Benchmark for Cs2AgVS4 (Fddd)

Volume
- calculated, B3LYP: 34.75 Å³/atom
- calculated, HSE06 hybrid DFT: 32.29 Å³/atom
- calculated, DFT-LDA: 27.96 Å³/atom
- calculated, HSEsol: 30.28 Å³/atom
- calculated, SCAN: 31.2 Å³/atom
- calculated, PBE0: 32.19 Å³/atom
- calculated, optB86b-vdW: 30.1 Å³/atom
- calculated, MS2: 31.57 Å³/atom
- calculated, DFT (PBEsol): 29.88 Å³/atom
- calculated, vdW-DF-cx: 29.83 Å³/atom
- calculated, rev-vdW-DF2: 30.32 Å³/atom
- calculated, revPBE+D3: 30.59 Å³/atom
- calculated, DFT (PBE): 32.76 Å³/atom
- calculated, r2SCAN meta-GGA: 31.64 Å³/atom
- measured: 30.87 Å³/atom (diffraction)